GFN1-xTB (tight binding) run on Ti3S3Se2Te [P3m1] (remark: doubtful: it relaxed to a cell whose proportions differ from the given one's by over 8%) finished: mean atomic volume = 17.9 Å³ per atom
TM run on trigonal Pt2ZnGa2 [P-3m1] finished: mean atomic volume = 16.0 Å³ per atom
PET-OMat-S (machine-learned potential) run on tetragonal Mn2FeZnC [P4/mmm] finished: mean atomic volume = 11.1 Å³ per atom
DFT-HSE06 run on orthorhombic PbNb6O16 [Amm2] finished: mean atomic volume = 12.9 Å³ per atom
DFT-PBEsol run on RhSbS [Pmn21], -1.5% uniaxial strain along [100] finished: mean atomic volume = 18.6 Å³ per atom
DFT-PBEsol run on orthorhombic SrCa2MoN4 [Pmn2_1], at 2 gigapascals finished: mean atomic volume = 16.6 Å³ per atom
rSCAN run on ZrGe2 [I4/mmm] finished: mean atomic volume = 18.0 Å³ per atom; vs measured: ZrGe2 (Cmcm): volume = 17.78 Å³/atom (diffraction)
PET-MAD-S 1.6 (machine-learned potential) run on mu-Ta7Co6, at 1.5 gigapascals finished: mean atomic volume = 14.0 Å³ per atom